formula & symmetry & case & method & remark & result & experimental value \\
\hline
MgZn4CdO6 & C2 & - & PBE0@PBE & - & computed Eg 3.2 eV & - \\
orthorhombic HfO6Si2 & No. 21 & - & GGA-PBE & - & me* 0.58 m_0 & - \\
orthorhombic IrLa2Sn4 & No. 38 & (010) plane strained biaxially by +3%, remaining dimensions unchanged & GGA-PBEsol & - & D(E) averaged from about 0.2 eV below to about 0.2 eV above EF 0.562 states/eV per atom; strain-induced change in total energy 21.62 meV per atom; mean biaxial stress (tension positive) 4.357 GPa & - \\
Y2Si2O7 & P21/m & +2% uniaxial strain along [100] & GGA-PBEsol & - & unit-cell parameter a 5.134 Å; unit cell dimension b 7.971 Å; lattice constant c 7.309 Å; crystal density 4.069 g/cm3; average distance from each atom to its closest neighbor 1.731 Å; min. O–1NN distance 1.616 Å & Y2Si2O7 (P21/m): a = 5.036, b = 8.065, c = 7.327 Å (single crystal, single-crystal X-ray diffraction, on the paper's own axes); unstrained Y2Si2O7 (β, C2/m): density = 4.02 g/cm³ (theoretical (X-ray) density) \\
monoclinic Ga2InN6Sc3 & No. 5 & - & LDA & - & enthalpy of formation -1.3 eV atom⁻¹ & - \\
stannite CdCu2SnTe4 & - & under 1 GPa & GGA-PBEsol & - & volume per atom 29 Å³/atom & - \\
monoclinic AlIn3N6Sc2 & No. 6 & - & r²SCAN & - & min. N–1NN distance 2.147 Å; maximum first-shell N–neighbour separation r_max 2.382 Å & - \\
rhombohedral ordered AlAs0.5Sb0.5 & No. 160 & (11-20) biaxial strain, ε = +1% & GGA-PBE & - & εzz (z normal to the (11-20) plane) -0.554 % & - \\
MgScPtSi & P63mc & -3% uniaxial strain along [1-100] & r²SCAN & - & computed Eg 0.0 eV & - \\
orthorhombic O5TiW & No. 38 & (010) biaxial strain, ε = +2.4% & GGA-PBE & doubtful & D(E) averaged from about 0.2 eV below to about 0.2 eV above EF 0.088 states/eV per atom & - \\
chalcopyrite CuGaSe2 & - & - & GGA-PBEsol & - & volume per atom 22 Å³/atom & volume = 21.76 Å³/atom (293 K, diffraction) \\
tetragonal BaBiHfNaO6 & No. 131 & - & r²SCAN & - & crystal density 7.502 g/cm3; average distance from each atom to its closest neighbor 2.232 Å; unit-cell parameter a 5.858 Å; lattice constant c 8.306 Å & - \\
SrCaFeBiO6 & F-43m & - & MACE-MPA-0 (machine-learned potential) & - & volume per atom 14 Å³/atom & - \\
rhombohedral As2GeS2Te2 & No. 160 & - & rev-vdW-DF2 & doubtful: the gap is so narrow that the bands may be crossed or inverted & computed Eg 0.1 eV & - \\
tetragonal Ba2O6PbSn & No. 123 & - & GGA-PBEsol & doubtful & D(E) averaged from about 0.2 eV below to about 0.2 eV above EF 0.045 states/eV per atom & - \\
orthorhombic ordered W0.75Mo0.25O3 & No. 47 & - & CHGNet 0.3.0 (machine-learned potential) & without LO-TO splitting & top zone-centre optical mode 969 cm-1 & - \\
monoclinic CdO3Zn2 & No. 8 & +1.5% shear, axes [100] and [010] & r²SCAN & - & average distance from each atom to its closest neighbor 2.005 Å; min. Cd–1NN distance 2.169 Å; maximum first-shell Cd–neighbour separation r_max 2.208 Å & - \\
orthorhombic Ag5CuIn2 & No. 25 & - & GGA-PBE & - & enthalpy of formation 0.0 eV atom⁻¹ & - \\
vacancy-ordered double perovskite Cl6Cs2Te & No. 225 & - & GGA-PBE & - & computed Eg 2.7 eV & optical gap = 2.51 eV (powder, optical absorption edge) \\
monoclinic ordered AlP0.4As0.6 & No. 8 & - & GGA-PBEsol & - & volume per atom 22 Å³/atom & - \\
defect chalcopyrite In2Se4Zn & - & (001) biaxial strain, ε = +1% & HSE06@PBE & - & computed lowest direct band-gap energy E_dir 1.713 eV & unstrained In2Se4Zn (thiogallate, I-4): smallest direct gap = 1.82 eV (300 K, optical) \\
tetragonal I2Li4Se2Sr & No. 123 & - & PET-OMAD-S (machine-learned potential) & without LO-TO splitting & top zone-centre optical mode 409 cm-1 & - \\
monoclinic O6Ta2Zn & No. 12 & under 15 GPa & CHGNet 0.3.0+D3(BJ) (machine-learned potential) & - & volume per atom 11 Å³/atom & O6Ta2Zn (Pbcn) at ambient pressure: volume = 11.32 Å³/atom (diffraction) \\
monoclinic ordered Sn0.75Si0.25O2 & No. 3 & - & GGA-PBE & - & me* 0.17 m_0 & - \\
monoclinic ordered Ge0.5Si0.5O2 & No. 9 & (001) biaxial strain, ε = +0.8% & GGA-PBE & doubtful & average distance from each atom to its closest neighbor 1.663 Å; maximum first-shell O–neighbour separation r_max 1.772 Å & - \\
monoclinic AlCl3 & No. 12 & (001) biaxial strain, ε = -0.75% & PBE+D3(BJ) & - & volume per atom 22 Å³/atom & unstrained AlCl3 (C2/m): volume = 22.09 Å³/atom (diffraction) \\
GeP & - & ultrathin sheet, strained +0.75% along both in-plane axes & WC & - & computed Eg 1.7 eV & - \\
orthorhombic ordered AgIn0.5Ga0.5Te2 & No. 39 & - & LDA & - & D(E) averaged from about 0.4 eV below to about 0.4 eV above EF 0.097 states/eV per atom; energy relative to the ordered I-4 structure 31.75 meV per atom & - \\
trigonal Ge2Si3Sn & No. 156 & - & r²SCAN & doubtful: so small a gap may close between the k-points & computed Eg 0.1 eV & - \\
rhombohedral ordered Ga0.4Al0.6As & No. 160 & (10-10) biaxial strain, ε = -3% & GGA-PBE & - & unit-cell parameter a 4.088 Å; lattice constant c 48.18 Å; crystal density 4.362 g/cm3; average distance from each atom to its closest neighbor 2.436 Å; min. Al–1NN distance 2.431 Å; maximum first-shell Al–neighbour separation r_max 2.473 Å & - \\
monoclinic C5Si11 & No. 6 & - & PET-MAD-S 1.6 (machine-learned potential) & - & enthalpy of formation 0.5 eV atom⁻¹ & - \\
monoclinic N3Sc2Y & No. 12 & C2/m configuration, 44% heteroatomic pairs & HSE & doubtful: it includes the strain energy of another functional's geometry & energy per atom referenced to the C2/m-ordered phase with 50% unlike pairs -7.774 meV per atom & - \\